First-principles data

At the PBE+D3(BJ) level, Al₄B₄N₃P₅ in Imm2, No. 44 shows an average DOS within approximately ±0.4 eV of the Fermi level of 0.109 states/eV per atom.
At the HSE06@PBE level, ordered In₀.₇₅Ga₀.₂₅P in P1, No. 1 shows a calculated band gap of 1.2 eV. In the lab, In0.75Ga0.25P (P63mc) shows a band gap of 1.6 eV (nanostructure, 10 K, photoluminescence assigned to band-to-band emission).
According to revPBE+D3(BJ), Mg3Sn in P63/mmc has a V/N of 21 A^3/atom.
According to LDA, a two-dimensional (2D) nanosheet of NbSe₂ in P6₃/mmc, No. 194 (2-layer) has an average DOS within approximately ±0.2 eV of the Fermi level of 0.865 states/eV per atom.
According to PBEsol, the (110) surface plane of periclase (MgO) (slab thickness = 7.5 Å) has a conduction band minimum below the vacuum level of 2.9 eV. Experiment gives MgO (Fm-3m) an electron affinity of 1 eV.
According to HSE06@PBE, BrCaCl (110) in P2/m, No. 10 (slab thickness = 14.2 Å) has an IP of 7.8 eV.
At the rSCAN level, the neutral V_Cr defect in C₂CrTi in R3̄m, No. 166 (28-atom cell, chemical potentials of the pure elements) (remark: doubtful: it includes the strain energy of another functional's geometry) shows a ΔEf of 4.5 eV.
At the PBE level, Mg2PtSi in P63/mmc shows an average DOS within approximately ±0.4 eV of the Fermi level of 0.216 states/eV per atom.
At the PW91 level, GeSe₂ (010) in Fdd2, No. 43 (slab thickness = 10.1 Å) shows an IP of 5.9 eV.
At the PBEsol+D3 level, a two-dimensional (2D) nanosheet of GeSe₆Sn₂ in P3̄1m, No. 162 (1L) shows a CBM effective mass of 0.31 mₑ.
At the PBEsol level, a neutral H interstitial in YNbO4 in P2/c (24-atom cell) (remark: doubtful) shows a max. atomic spin moment ms of 0.234 μ_B.
According to LDA, CrFeAs2 in Pmc21 has a max. atomic spin moment ms of 0.000 μ_B.